Computed values

## AgSnSb in F-43m
hybrid DFT (HSE06) results
average volume per atom: 26 Å3/atom

## monoclinic CuAlSSe in C2
hybrid DFT (HSE06) results
lattice constant a: 7.756 Å
lattice constant b: 10.75 Å
cell parameter along the c axis: 5.471 Å
crystal density: 4.136 g cm⁻³
average nearest-neighbor distance: 2.319 Å

## cubic SbSe2 in Pa-3
r2SCAN+D3(BJ) results
DOS within ~0.4 eV of EF: 0.807 states/eV per atom
ΔE (vs. C2/m phase): 231.5 meV/atom

## triclinic C6H12N4O8Ge in P-1
HSE06+D3(BJ) results
remark: doubtful: the cell isn't fully relaxed
calculated E_gap: 4.9 eV

## ZnO in P63mc
LC-ωPBE results
calculated E_gap: 7.6 eV
observed: ZnO (wurtzite, P63mc): band gap = 3.2 eV

## trigonal NbV3CN3 in P3m1, lattice fixed to that of NbMo3CN3
DFT (r2SCAN) results
remark: doubtful: the cells may be in different spin or electronic states, so their differences needn't come from the stated change
DOS within ~0.2 eV of EF: 0.688 states/eV per atom

## cubic MnIrCoGe in F-43m
DFT-PBEsol results
θD^el: 354.1 K

## orthorhombic Al2Ga5N4As3 in Imm2
r2SCAN+rVV10 results
DOS within ~0.4 eV of EF: 0.112 states/eV per atom

## orthorhombic CaZrO3
CAM-B3LYP results
calculated E_gap: 8.9 eV

## tetragonal W3Mo3Ni2 in P4mm
DFT (r2SCAN) results
lattice constant a: 3.860 Å
cell parameter along the c axis: 7.741 Å
crystal density: 13.77 g cm⁻³
average nearest-neighbor distance: 2.719 Å
minimum distance from Ni to its nearest neighbors: 2.716 Å
first-shell Ni bond distance (max.): 2.747 Å

## NaAgZnSnS4 in I-4, +1% biaxial strain in the (100) plane
hybrid DFT (HSE06) results
cell parameter along the c axis: 12.86 Å
crystal density: 3.817 g cm⁻³
average nearest-neighbor distance: 2.449 Å
minimum distance from Zn to its nearest neighbors: 2.375 Å
first-shell Zn bond distance (max.): 2.376 Å
εzz (z normal to the (100) plane): -1.473 %

## NiPbCl6 in R-3
revPBE0 results
calculated min. direct gap: 2.172 eV

## monoclinic Cs2H2Te in C2/c, ε_biax = -1% in the (010) plane
hybrid DFT (HSE06) results
lattice constant a: 11.00 Å
lattice constant b: 6.360 Å
cell parameter along the c axis: 10.87 Å
crystal density: 3.691 g cm⁻³
average nearest-neighbor distance: 2.520 Å
minimum distance from Cs to its nearest neighbors: 3.627 Å

## trigonal HfPtS4 in P-3m1
rev-vdW-DF2 results
formation energy per atom: -1.1 eV/atom

## tetragonal HfSi5N8 in I-4, ε_biax = +2% in the (001) plane
GFN1-xTB (tight binding) results
ΔE vs. the undeformed cell: 6.318 meV/atom
mean in-plane normal stress in the tension-positive convention: 4.577 GPa

## cubic CaCu4In in F-43m, ε_biax = +2% in the (110) plane
DFT (r2SCAN) results
DOS within ~0.2 eV of EF: 0.441 states/eV per atom
ΔE vs. the undeformed cell: 5.917 meV/atom
mean in-plane normal stress in the tension-positive convention: 3.121 GPa

## trigonal Na2BeGeSb2 in P3m1
DFT (LDA) results
calculated min. direct gap: 0.854 eV

## rhombohedral Hf2Mo2TiO10 in R3m
DFT-PBEsol results
average volume per atom: 10 Å3/atom

## monoclinic C24H14N2O2S2 in P21/c
HSE06+D3 results
calculated E_gap: 1.6 eV
observed: C24H14N2O2S2 (P21/c): optical gap = 1.8 eV (film, UV-Vis absorption)

## NiFe8Pt in Cmmm
PET-OMat-S (machine-learned potential) results
remark: without LO-TO splitting
highest Γ-point phonon frequency: 294 cm-1

## trigonal Co2AuCuSn4 in P-3m1
DFT (r2SCAN) results
C33: 204.4 GPa
C44: 61.18 GPa
Hill-averaged Poisson ratio: 0.318
aggregate compressional wave velocity VP: 4.279 km/s
shear sound speed (polycrystalline): 2.210 km/s
θD^el: 279.0 K

## tetragonal HfTiRuFe in P4mm
PET-OMat-S (machine-learned potential) results
C44: 68.18 GPa
Hill-averaged Poisson ratio: 0.294
aggregate compressional wave velocity VP: 5.288 km/s
shear sound speed (polycrystalline): 2.854 km/s
θD^el: 383.9 K

## rhombohedral V4IrNi3 in R-3m, at 3 GPa
DFT-PBEsol results
DOS within ~0.2 eV of EF: 1.172 states/eV per atom
spin polarization P close to the Fermi level: -17.05 %
largest atomic spin magnetic moment: 0.407 μB

## Ti2TaNbNi2Si10 in I4/mmm
hybrid DFT (HSE06) results
remark: doubtful: it includes the strain energy of another functional's geometry
formation energy per atom: -0.2 eV/atom

## triclinic PdAgSn6 in P-1, lattice fixed to that of PdNiSn6
DFT-PBEsol results
DOS within ~0.2 eV of EF: 0.443 states/eV per atom

## AlB2-type VB2, ε_biax = -2.4% in the (0001) plane
LAK results
average volume per atom: 8 Å3/atom
observed: unstrained VB2 (P6/mmm): volume = 7.93 Å³/atom (295 K, diffraction)

## trigonal Pt3CuAl2 in P3m1, lattice fixed to that of Ni3CuAl2
hybrid DFT (HSE06) results
DOS within ~0.2 eV of EF: 0.309 states/eV per atom

## cubic Si3Sb4 in P-43m
SCAN results
formation energy per atom: 0.3 eV/atom

## hexagonal V3GaC2 in P63/mmc
mTASK results
calculated E_gap: 0.0 eV

## orthorhombic Nb3Cr2Mo3 in Immm
DFT (r2SCAN) results
DOS within ~0.2 eV of EF: 0.541 states/eV per atom

## La8As4Sb3P in I4/mmm, +4.5% uniaxial strain along [001]
PBE0 results
calculated min. direct gap: 0.372 eV

## tetragonal HgCdSeTe in P-4m2, Pmm2 ordering, 33% unlike pairs
SOGGA results
energy relative to the P-4m2 ordering: -0.007 meV/atom